DFT results

1. Bi2O2Se (I4/mmm), uniaxial [100] strain of +0.75%: LDA calculated minimum direct band gap 1.283 eV
2. LuBaTe2Br (P4/mmm): GGA-PBEsol V/N 36 Å3/atom
3. Li4TeO5 (I4/m): HSE06 calculated minimum direct band gap 4.857 eV
4. AgTmTe2 (R-3m): MACE-MPA-0 (machine-learned potential) elastic stiffness constant C44 3.32 GPa, ν (Hill average) 0.399
5. Hf2SnBaO6 (Fm-3m): LDA m_e* 0.35 m_e
6. Pb2SrBaSe4 (P2/m): GGA-PBEsol m_e* 0.21 m_e
7. C10H8N2 (P21/c): r2SCAN+D3(BJ) V/N 10 Å3/atom [observed: volume 10.67 Å³/atom (100 K, diffraction)]
8. BiI (Pm-3m): r2SCAN+D3(BJ) V/N 32 Å3/atom [observed: BiI (C2/m): volume 39.78 Å³/atom (diffraction)]